Computed values

* TiCoSi4 (space group Amm2): PET-OMat-S (machine-learned potential) (remark: without LO-TO splitting) highest phonon wavenumber at q = 0 (without LO–TO splitting) 419 cm⁻¹
* TaNbP2 (space group Pmm2): MACE-MPA-0 (machine-learned potential) (remark: without LO-TO splitting) highest phonon wavenumber at q = 0 (without LO–TO splitting) 252 cm⁻¹
* InAlO3 (space group R3m): MACE-MPA-0 (machine-learned potential) (remark: without LO-TO splitting) highest phonon wavenumber at q = 0 (without LO–TO splitting) 674 cm⁻¹
* wurtzite cadmium selenide (space group P6_3mc), uniaxial strain ∥ [0001]: +2%: PBE (remark: without LO-TO splitting) highest phonon wavenumber at q = 0 (without LO–TO splitting) 169 cm⁻¹
* VC (space group P-6m2), +2% biaxial strain in the (0001) plane, other dimensions held: MACE-MPA-0 (machine-learned potential) (remark: without LO-TO splitting) highest phonon wavenumber at q = 0 (without LO–TO splitting) 479 cm⁻¹
* PbSnSTe (space group Pmm2): PBE (remark: without LO-TO splitting) highest phonon wavenumber at q = 0 (without LO–TO splitting) 176 cm⁻¹
* Fe2CoNi (space group R3m): EAM (force field) (remark: without LO-TO splitting) highest phonon wavenumber at q = 0 (without LO–TO splitting) 293 cm⁻¹
* Nb2Mo3Co3 (space group Amm2): PET-OMat-S (machine-learned potential) (remark: without LO-TO splitting) highest phonon wavenumber at q = 0 (without LO–TO splitting) 268 cm⁻¹
* B2 YZn (space group Pm-3m), -2% biaxial strain in the (111) plane: r2SCAN (remark: without LO-TO splitting) highest phonon wavenumber at q = 0 (without LO–TO splitting) 162 cm⁻¹
* NiAs-type BaO (space group P63/mmc), +1% biaxial strain in the (0001) plane, other dimensions held: PBE (remark: without LO-TO splitting) highest phonon wavenumber at q = 0 (without LO–TO splitting) 404 cm⁻¹; vs lab value: unstrained BaO (Fm-3m): highest zone-centre phonon = 146 cm⁻¹ (infrared TO mode)
* TaCu (space group P4/mmm): PET-OMat-S (machine-learned potential) (remark: without LO-TO splitting) highest phonon wavenumber at q = 0 (without LO–TO splitting) 203 cm⁻¹
* MoTaN2 (space group P4/mmm): PET-OMAD-S (machine-learned potential) (remark: without LO-TO splitting) highest phonon wavenumber at q = 0 (without LO–TO splitting) 513 cm⁻¹
* Y2Se2HI (space group Pmm2): PET-MAD-S 1.6 (machine-learned potential) (remark: without LO-TO splitting) highest phonon wavenumber at q = 0 (without LO–TO splitting) 1262 cm⁻¹
* Pb7C (space group Amm2): MACE-MPA-0 (machine-learned potential) (remark: doubtful: it relaxed to a cell whose proportions differ from the given one's by over 8%; without LO-TO splitting) highest phonon wavenumber at q = 0 (without LO–TO splitting) 359 cm⁻¹
* WSi2 (space group P6/mmm): LDA (remark: without LO-TO splitting) highest phonon wavenumber at q = 0 (without LO–TO splitting) 389 cm⁻¹; vs lab value: WSi2 (I4/mmm): highest zone-centre phonon = 450 cm⁻¹ (film, Raman scattering)
* Ge5Si3 (space group P3m1), uniaxial strain ∥ [1-100]: +2.4%: PBEsol (remark: without LO-TO splitting) highest phonon wavenumber at q = 0 (without LO–TO splitting) 464 cm⁻¹
* marcasite-type RuAs2 (space group Pnnm), +0.5% uniaxial strain along [010]: PBEsol (remark: without LO-TO splitting) highest phonon wavenumber at q = 0 (without LO–TO splitting) 304 cm⁻¹
* TaW (space group Cmmm), -2.4% (100) biaxial strain: CHGNet 0.3.0 (machine-learned potential) (remark: without LO-TO splitting) highest phonon wavenumber at q = 0 (without LO–TO splitting) 101 cm⁻¹
* SnSi3 (space group R3m), using the GeSi3 cell parameters: SevenNet-0 (machine-learned potential) (remark: without LO-TO splitting) highest phonon wavenumber at q = 0 (without LO–TO splitting) 471 cm⁻¹
* Mg2GaAl3O8 (space group Cm): MACE-MPA-0+D3(BJ) (machine-learned potential) (remark: without LO-TO splitting) highest phonon wavenumber at q = 0 (without LO–TO splitting) 807 cm⁻¹
* SnCdSi2O6 (space group C2/c): SevenNet-0 (machine-learned potential) (remark: without LO-TO splitting) highest phonon wavenumber at q = 0 (without LO–TO splitting) 968 cm⁻¹
* Ta2W3Re (space group Cmm2): MACE-MPA-0 (machine-learned potential) (remark: without LO-TO splitting) highest phonon wavenumber at q = 0 (without LO–TO splitting) 184 cm⁻¹
* TaWMoAs3 (space group P3m1): PET-OMAD-S (machine-learned potential) (remark: without LO-TO splitting) highest phonon wavenumber at q = 0 (without LO–TO splitting) 291 cm⁻¹
* SnWO5 (space group Pc): PET-MAD-S 1.6 (machine-learned potential) (remark: without LO-TO splitting) highest phonon wavenumber at q = 0 (without LO–TO splitting) 941 cm⁻¹
* Zn6S3SeTe2 (space group P3m1): Stillinger-Weber (force field) (remark: without LO-TO splitting) highest phonon wavenumber at q = 0 (without LO–TO splitting) 442 cm⁻¹
* Sc3C2I (space group P-3m1): PBE (remark: without LO-TO splitting) highest phonon wavenumber at q = 0 (without LO–TO splitting) 564 cm⁻¹
* cubic gallium antimonide, -1% (001) biaxial strain: SevenNet-l3i5 (machine-learned potential) (remark: without LO-TO splitting) highest phonon wavenumber at q = 0 (without LO–TO splitting) 178 cm⁻¹; vs lab value: unstrained GaSb (zinc blende, F-43m): highest zone-centre phonon = 225.6 cm⁻¹ (Raman scattering)
* ZnSnN2 (space group R3m): PET-MAD-S 1.6 (machine-learned potential) (remark: without LO-TO splitting) highest phonon wavenumber at q = 0 (without LO–TO splitting) 658 cm⁻¹
* zinc-blende GaBi (space group F-43m): PBE (remark: without LO-TO splitting) highest phonon wavenumber at q = 0 (without LO–TO splitting) 178 cm⁻¹
* Sc5InN6 (space group P2/m): MACE-MPA-0 (machine-learned potential) (remark: without LO-TO splitting) highest phonon wavenumber at q = 0 (without LO–TO splitting) 626 cm⁻¹
* Mg3ZnS4 (space group P-6m2): PBEsol (remark: without LO-TO splitting) highest phonon wavenumber at q = 0 (without LO–TO splitting) 361 cm⁻¹
* chlorargyrite (silver(I) chloride), uniaxial strain ∥ [001]: +3%: r2SCAN (remark: without LO-TO splitting) highest phonon wavenumber at q = 0 (without LO–TO splitting) 128 cm⁻¹; vs lab value: unstrained AgCl (Fm-3m): highest zone-centre phonon = 105 cm⁻¹ (290 K, far-infrared reflection)